Calculated properties

Calculations on ε-NiIn (space group No. 191) with r²SCAN yield an average volume per atom of 17.0 Å³/atom.
With r²SCAN, we obtain for ScPtSn (space group P-62c) an average volume per atom of 19.4 Å³/atom. When it is measured, the volume is 19.13 Å³/atom (diffraction).